r2SCAN predicts that MnCo5Tl6 (Cmmm, #65) (remark: doubtful) has a mean atomic volume of 17.7 Å3/atom.
PBEsol gives HfSi3O8 (C2/m, #12) a mean atomic volume of 8.9 Å3/atom.
PBEsol predicts that CaSnS2 (Fd-3m, #227) has a mean atomic volume of 23.5 Å3/atom.
SevenNet-l3i5 (machine-learned potential) predicts that SmIr3B (Pm-3m) has a mean atomic volume of 15.6 Å3/atom.
Experiment gives LiBGeO4 (I-4) a volume of 9.99 Å³/atom (diffraction). PBEsol predicts that LiBGeO4 (I-4) has a mean atomic volume of 10.0 Å3/atom.
HSE06 predicts that Ba3WO6 (Fm-3m) (at 5 GPa) has a mean atomic volume of 16.5 Å3/atom.
PET-MAD-S 1.6 (machine-learned potential) predicts that Ta4Mo3 (I4/mmm) (-2% uniaxial strain along [100]) has a mean atomic volume of 16.9 Å3/atom.
r2SCAN predicts that Ru4NiCu5 (P3m1, #156) has a mean atomic volume of 12.5 Å3/atom.
MACE-MPA-0 (machine-learned potential) predicts that BaMgZnBi2 (Cmc2_1, #36) has a mean atomic volume of 31.8 Å3/atom.
PBEsol gives YHf4Mn5 (P4/mmm) a mean atomic volume of 16.1 Å3/atom.
In the lab, unstrained V2O5 (Pmmn) shows a volume of 12.91 Å³/atom (diffraction). rev-vdW-DF2 gives beta-V2O5 (P2_1/m, #11) ((001)-plane biaxial strain: +2%) a mean atomic volume of 11.7 Å3/atom.
HSE06 predicts that TaIr3Ga2 (P4/mmm, #123) (P = 5 GPa) has a mean atomic volume of 14.1 Å3/atom.